First-principles data

| compound | space group | system | method | remark | result | measured |
|---|---|---|---|---|---|---|
| PtTe2 | Pa-3 | - | PET-MAD-S 1.6 (machine-learned potential) | - | shear modulus (Hill average) 9.30 GPa; Young's modulus (Hill average) 26.93 GPa; elastic constant C11 94.21 GPa; elastic constant C12 83.05 GPa; elastic constant C44 13.09 GPa; Poisson's ratio (Hill average) 0.448 | - |
| ordered La2Si0.5Ge0.5Br2 | P2/m | - | HSE06+D3 | - | shortest distance from La to its first shell of neighbours 3.048 Å; longest distance from La to its first shell of neighbours 3.091 Å | - |
| Co2Ge | Pnma | spins ferromagnetic | r2SCAN | - | net moment 0.6 μB per atom | - |
| MnRbSb | P4/nmm | on the lattice of RbMnAs | rev-vdW-DF2 | doubtful: this method may have relaxed the cell to another structure than the given one | density of states within about 0.2 eV of the Fermi level 0.533 states/eV per atom; largest spin moment on one atom 3.290 μB; magnetocrystalline anisotropy (positive for an easy axis) 0.183 meV/atom; magnetocrystalline anisotropy per volume (positive for an easy axis) 0.958 MJ/m³; orbital moment of the most magnetic element 0.042 μB | unstrained MnRbSb (P4/nmm): ordered moment 4.22 μB (powder, for Mn, 9.9 K, neutron diffraction) |
| hexagonal diamond silicon | - | +2.25% shear strain between [0001] and [1-100] | r2SCAN | doubtful | mean electron mass 0.27 electron masses | unstrained Si (phase not stated): electron mass 0.19 m_e (light electrons (smaller of two masses)) |
| AlAsSe | P21/m | - | MACE-MPA-0+D3(BJ) (machine-learned potential) | - | volume 26 Å³ per atom | - |
| Cu2Ag3Ni2 | C2/m | - | TM | doubtful: it includes the strain energy of another functional's geometry | energy of formation 0.2 eV per atom | - |
| RuNiCo6Rh4 | P-1 | - | r2SCAN | - | theoretical band gap 0.0 eV | - |